Calculated properties

crystal  space group  case  method  remark  volume per atom [Å³ per atom]  lab value
NaSmS2  P4/mmm  -1.6% biaxial strain in the (001) plane  PET-OMat-S (machine-learned potential)  -  22.4  -
Hf2TiGeO8  P2  -1.5% uniaxial strain along [001]  r²SCAN  -  12.3  -
Ti2NbN3  No. 139  -1.2% biaxial strain parallel to (001)  GGA-PBEsol  -  9.6  -
MnFePdNi5  No. 123  -1.5% biaxial strain parallel to (001)  GGA-PBEsol  -  11.2  -
Bi2ScAlO6  No. 187  -  AM05  -  13.9  -
SrFe2ZrO6  No. 44  -  MACE-MPA-0 (machine-learned potential)  -  12.0  -
shandite-type Ni3Sn2S2  R-3m  +3% biaxial strain in the (11-20) plane  PET-MAD-S 1.6 (machine-learned potential)  -  16.9  unstrained Ni3Sn2S2 (R-3m): volume 16.19 Å³/atom (diffraction)
InS (indium monosulfide)  No. 58  -  GGA-PBEsol  doubtful: it relaxed to a cell whose proportions differ from the given one's by over 8%  23.1  volume 23.29 Å³/atom (diffraction)
TiMoRu2Si2  No. 26  -  GGA-PBEsol  -  13.9  -
GeSi2  Imm2  -  SevenNet-l3i5 (machine-learned potential)  -  21.5  -
InGaP2  Cm  -0.75% uniaxial strain along [100]  GFN1-xTB (tight binding)  -  24.0  -
ZnSnPAs  No. 24  +1% biaxial strain parallel to (001)  PET-MAD-S 1.6 (machine-learned potential)  -  24.2  -
Li6In5Al  P3m1  at 2.5 GPa  DFT-LDA  -  17.2  -
Ti3Co2Al2  No. 12  +1.5% biaxial strain parallel to (001)  GGA-PBEsol  -  13.9  -
IrAgCuAl9  P4mm  -  MACE-MPA-0 (machine-learned potential)  -  15.2  -
Al4TeSe2S  No. 156  -  PET-MAD-S 1.6+D3(BJ) (machine-learned potential)  -  25.4  -
Ta2Nb3C5  No. 12  -  MACE-MPA-0 (machine-learned potential)  -  11.3  -
VSi5C6  No. 115  -  GFN1-xTB (tight binding)  -  11.2  -
Al2TeS  No. 69  -  PET-OMAD-S (machine-learned potential)  -  23.6  -
YFeO3 (yttrium orthoferrite)  No. 221  -  PET-OMat-S (machine-learned potential)  -  11.6  YFeO3 (Pnma): volume 11.19 Å³/atom (diffraction)
CuGaSeTe  I212121  +3% biaxial strain in the (001) plane  PET-MAD-S 1.6 (machine-learned potential)  -  25.1  -
Ti4Al3C6  No. 194  -  MACE-MPA-0 (machine-learned potential)  -  10.8  -
Cu4In3Sn  No. 25  uniaxial strain ε = +1% along [100]  GGA-PBEsol  -  17.7  -
wurtzite zinc oxide  -  -  DFT-LDA  -  11.4  volume 11.90 Å³/atom (298 K, diffraction)
ZnHgSSe  No. 25  -  r²SCAN  -  24.2  -
ilmenite-type SnMnO3  R-3  at 2.5 GPa  PET-OMat-S (machine-learned potential)  -  12.4  SnMnO3 (R-3) at ambient pressure: volume 12.02 Å³/atom (diffraction)
HfRe2  No. 194  -  WC  -  17.0  -
alpha-ytterbium dihydride  -  uniaxial strain ε = +2% along [100]  rSCAN  -  11.1  unstrained YbH2 (Pnma): volume 11.84 Å³/atom (diffraction)
Sc2Ge2Se2S3  No. 156  -1% biaxial strain parallel to (0001)  rVV10  -  22.3  -
calcite-type cadmium carbonate  -  -  GGA-PBEsol  -  11.5  volume 11.39 Å³/atom (diffraction)
GeSiO4  No. 164  -  GGA-PBE  -  19.2  -
Cd2SnZnO4  No. 38  under 8 GPa pressure  PBE+D3(BJ)  -  12.8  -